AgAuO (space group Cmme)
functional: PBE
cell volume per atom: 19 Å³/atom

ordered Mg<sub>0.4</sub>Zn<sub>0.6</sub>O (space group R3m), at 1.5 GPa
functional: PBEsol
cell volume per atom: 12 Å³/atom

A15 V<sub>3</sub>Ir (space group Pm-3n)
functional: LAK
cell volume per atom: 14 Å³/atom
experimental value: volume 13.70 Å³/atom (diffraction)

aluminum (space group P6/mmm)
functional: PBE
cell volume per atom: 17 Å³/atom
experimental value: Al (Fm-3m): volume 16.41 Å³/atom (diffraction)